First-principles data

Q: What does LDA give for CrIr7 (space group Fm-3m) (+3% biaxial strain in the (111) plane)?
A: The volume is 14 A^3/atom.

Q: What does r2SCAN+D3(BJ) give for GeIBr2 (space group C2/m) (external pressure of 3 GPa)?
A: The volume is 31 A^3/atom.

Task: estimate the OFR2 result for Hf4MoC2N3 (space group I4mm).
Answer: volume 11 A^3/atom

Q: What does PBEsol give for intermetallic Gd4PtHg2Ga (space group Pmmm) (uniaxial strain ∥ [010]: -1.5%)?
A: The volume is 23 A^3/atom.

Q: What does LDA give for NiAl2 (space group Fm-3m)?
A: The volume is 14 A^3/atom.

Task: estimate the PET-OMAD-S (machine-learned potential) result for Y2SnTe4 (yttrium tin telluride) (space group P1) (Cm atomic arrangement).
Answer: volume 33 A^3/atom

Q: What does PBEsol give for intermetallic FeCo4In5 (space group P4/mmm) (uniaxial strain ∥ [110]: -0.8%)?
A: The volume is 15 A^3/atom.

Q: What does r2SCAN-L give for B2PAs (space group R3m) (-2.4% biaxial strain in the (10-10) plane)?
A: The volume is 12 A^3/atom.

Q: What does r²SCAN give for Sc2TaN3O (space group Immm)?
A: The volume is 13 A^3/atom.

Q: What does LDA give for Ge4SeTe3 (space group Pm) (-0.8% uniaxial strain along [100])?
A: The volume is 24 A^3/atom.

Q: What does N12 give for In2Ga2PSb3 (space group P-4m2)?
A: The volume is 29 A^3/atom.

Q: What does LDA give for MgHg3Se2Te2 (space group Cmmm)?
A: The volume is 24 A^3/atom.

Task: estimate the PBEsol result for Lu2FeO4 (lutetium iron oxide) (space group I4/mmm).
Answer: volume 11 A^3/atom

Task: estimate the PBEsol result for Zr5In2Ge (space group I4/mmm).
Answer: volume 20 A^3/atom

Task: estimate the r2SCAN+D3(BJ) result for C4H2N4S4 (space group C2/c) (external pressure of 1.5 GPa).
Answer: volume 13 A^3/atom
In the lab, C4H2N4S4 (C2/c) at ambient pressure shows a volume of 15.05 Å³/atom (291 K, diffraction).

Q: What does r²SCAN give for Co6Ge5Al (space group Cmmm)?
A: The volume is 12 A^3/atom.

Task: estimate the r²SCAN result for Lu3As2Se (space group P-3m1).
Answer: volume 23 A^3/atom

Q: What does PET-MAD-S 1.6+D3(BJ) (machine-learned potential) give for BaLa2Nb2O9 (barium lanthanum niobium oxide) (space group I4/mmm) (uniaxial strain ∥ [100]: -0.5%)?
A: The volume is 14 A^3/atom.

Task: estimate the WC result for cubic BaTiO3 (space group Pm-3m).
Answer: volume 13 A^3/atom
As measured, BaTiO3 (Pm-3m) has a volume of 12.87 Å³/atom (diffraction).

Q: What does HSE06 give for ordered Ga0.4Al0.6As (space group Cm)?
A: The volume is 23 A^3/atom.

Q: What does r²SCAN give for Cu8Ge (copper germanide) (space group I4/mmm)?
A: The volume is 12 A^3/atom.

Q: What does HSE06 give for Li2PtCl6 (lithium platinum chloride) (space group Fm-3m)?
A: The volume is 24 A^3/atom.

Task: estimate the PBEsol result for intermetallic Ta2TiWCo8 (space group P-4m2) (external pressure of 6 GPa).
Answer: volume 12 A^3/atom

Q: What does PET-MAD-S 1.6 (machine-learned potential) give for K2TaBr6 (potassium tantalum bromide) (space group Fm-3m) ((001)-plane biaxial strain: +1.5%)?
A: The volume is 32 A^3/atom.